With r2SCAN meta-GGA, we obtain for zinc-blende GaP a compression modulus of 90 GPa. As measured, it has a bulk modulus of 88.7 GPa.